orthorhombic Al3As2InSb2 in Pmm2, orthorhombic by LDA => calculated largest energy gap near the Fermi level 0.397 eV, calculated energy gap between occupied and unoccupied states 0.397 eV
rhombohedral BaTiO3 in R3m by HSE06 => calculated largest energy gap near the Fermi level 3.791 eV, calculated energy gap between occupied and unoccupied states 3.791 eV; vs lab value: BaTiO3 (perovskite): band gap 3.2 eV (approximate, undoped)
GaSc3N4 in Pmm2, Cd substituting for Ga, 1 in 4 by PBEsol => calculated largest energy gap near the Fermi level 1.197 eV, calculated energy gap between occupied and unoccupied states 0.000 eV
Zr2N2S in P63/mmc, Cl substituting for S, 1 in 6 by PBEsol => calculated largest energy gap near the Fermi level 0.575 eV, calculated energy gap between occupied and unoccupied states 0.000 eV; vs lab value: Zr2N2S (P63/mmc): optical gap 2.9 eV (film, nanostructure, 99 nm, ellipsometry)
monoclinic GeO4Si in P2_1, monoclinic, neutral Vac_O center (site 2 of 4), 24-atom host supercell by HSE06@PBE => calculated largest energy gap near the Fermi level 5.577 eV, calculated energy gap between occupied and unoccupied states 5.577 eV
tetragonal O6Pb2TiZr in P4mm, tetragonal by HSE06 => calculated largest energy gap near the Fermi level 3.631 eV, calculated energy gap between occupied and unoccupied states 3.631 eV
rhombohedral AlFeO3 in R32, rhombohedral, Mn_Fe center, 1-in-8 replacement by HSE06 => calculated largest energy gap near the Fermi level 1.924 eV, calculated energy gap between occupied and unoccupied states 1.540 eV, total spin moment ms of the cell 1 μ_B, maximum local spin moment 3.934 μ_B
Te2W, atomically thin sheet, at an in-plane biaxial strain of +1% by HSE06 => calculated largest energy gap near the Fermi level 1.528 eV, calculated energy gap between occupied and unoccupied states 1.528 eV
monoclinic Hf3N4O6Zr3 in Cm, monoclinic by PBE0@PBE => calculated largest energy gap near the Fermi level 5.023 eV, calculated energy gap between occupied and unoccupied states 5.023 eV
Sb4S3Te3, sheet by PBE+D3 => calculated largest energy gap near the Fermi level 0.587 eV, calculated energy gap between occupied and unoccupied states 0.587 eV
orthorhombic CdHgMgTe3 in Imm2, orthorhombic, neutral Vac_Te center (next to 2 Cd and 2 Mg), 30-atom host supercell by rev-vdW-DF2 => calculated largest energy gap near the Fermi level 0.915 eV, calculated energy gap between occupied and unoccupied states 0.915 eV
In4Sb3P in P-43m, Zn substituting for In, 25% Zn by rSCAN => calculated largest energy gap near the Fermi level 0.376 eV, calculated energy gap between occupied and unoccupied states 0.000 eV
orthorhombic O3SiZn in Imm2, orthorhombic, N_O center (site 4 of 4), 16.7% N doping by PBEsol0 (remark: doubtful) => calculated largest energy gap near the Fermi level 2.572 eV
trigonal Cd3S3SeZn in P3m1, trigonal, neutral Se_S center (site 2 of 3), 32-atom host supercell by HSE06@PBE => calculated largest energy gap near the Fermi level 1.950 eV, calculated energy gap between occupied and unoccupied states 1.950 eV
orthorhombic CLi in Immm, orthorhombic, neutral C_i center, 32-atom host supercell by HSE06@PBE => calculated largest energy gap near the Fermi level 2.220 eV, calculated energy gap between occupied and unoccupied states 2.220 eV
orthorhombic Al2As5Ga2In in Imm2, orthorhombic by PBE0 => calculated largest energy gap near the Fermi level 1.871 eV, calculated energy gap between occupied and unoccupied states 1.871 eV